{"compound": "tetragonal SnO2 (tin(IV) oxide)", "space_group": "P4_2/mnm", "method": "HSE06", "theoretical band gap with SOC [eV]": 2.86, "expt.": "band gap = 3.7 eV (rutile)"}
{"compound": "cubic AgI (silver monoiodide)", "space_group": "F-43m", "method": "dielectric-dependent hybrid r²SCAN", "theoretical band gap with SOC [eV]": 2.99, "expt.": "band gap = 2.91 eV"}